Formula & Space group & System & expt. & Functional & Remark & Result \\
\hline
CdZnGe₂As₄ & I4̄, no. 82 & uniaxial strain ∥ [001]: +0.8% & - & hybrid DFT (HSE06) & - & calculated minimum direct band gap 0.723 eV; energy relative to the unstrained structure 0.313 meV/atom; axial stress under uniaxial loading (tensile positive) 0.519 GPa \\
Cu3Au-type SnNi₃ & - & - & SnNi3 (P63/mmc): formation enthalpy = -93.8 kJ/mol & SevenNet-0 (machine-learned potential) & - & enthalpy of formation -0.20 eV atom⁻¹ \\
NbWMoS6 & P3m1 & - & - & HSE06+D3(BJ) & without LO-TO splitting & highest-frequency Γ mode without LO–TO splitting 489 cm⁻¹ \\
B2 NiAl & Pm3̄m, no. 221 & - & - & DFT (LDA) & - & density of states within about 0.2 eV of the Fermi energy 0.404 states/eV per atom; average band velocity magnitude at EF 7.536 10⁵ m/s \\
RuPt4NiSi4 & Amm2 & -0.5% uniaxial strain along [100] & - & DFT (PBEsol) & - & calculated bandgap energy 0.00 eV \\
ZrGa & Cmcm, no. 63 & - & - & DFT (r2SCAN) & - & crystallographic density Dx 6.946 g/cc; mean nearest-neighbor separation 2.672 Å; cell length a 3.941 Å; lattice parameter b 10.21 Å; c-axis lattice parameter 3.824 Å; average distance from the Ga site to its 9 nearest neighbors 2.797 Å \\
WCo2Ni & P4/mmm & - & - & SevenNet-0 (machine-learned potential) & - & enthalpy of formation -0.13 eV atom⁻¹ \\
Mg₇MnO₈ & P4/mmm, no. 123 & uniaxial strain ∥ [110]: -0.5% & - & PBEsol+DMFT & - & max. long-lived d moment (PM state) 4.815 μ_B; maximum instantaneous local moment of a d shell 4.833 μ_B \\
Ag2CdZn3Ga2S8 & P1 & -3% uniaxial strain along [010] & - & SevenNet-0 (machine-learned potential) & - & energy relative to the unstrained structure 3.460 meV/atom; axial stress under uniaxial loading (tensile positive) -1.647 GPa \\
ordered Mg₀.₅Cd₀.₅S & P3m1, no. 156 & in the unit cell of MgZnS₂ & - & evGW0@r2SCAN & - & calculated minimum direct band gap 3.995 eV \\
MgHfPtZn & P4/nmm, no. 129 & - & - & DFT (PBEsol) & - & atomic volume 16.9 Å³/atom \\
ZnO & P3m1, no. 156 & uniaxial strain ∥ [112̄0]: -2.4% & unstrained ZnO (P63mc): volume = 11.90 Å³/atom (298 K, diffraction) & PET-MAD-S 1.6 (machine-learned potential) & - & atomic volume 11.7 Å³/atom \\
Ag6CdGe & P4/mmm & - & - & hybrid DFT (HSE06) & - & atomic volume 18.0 Å³/atom \\
C4H15B11Br6Sn & P-1 & - & - & DD-RSH-CAM & - & calculated bandgap energy 6.56 eV \\
Zr₃Ni₄Si₃Ge & Imm2, no. 44 & - & - & MACE-MPA-0 (machine-learned potential) & - & atomic volume 14.6 Å³/atom \\
ZrPd₅Zn & P4/mmm, no. 123 & - & - & MACE-MPA-0 (machine-learned potential) & - & atomic volume 16.7 Å³/atom \\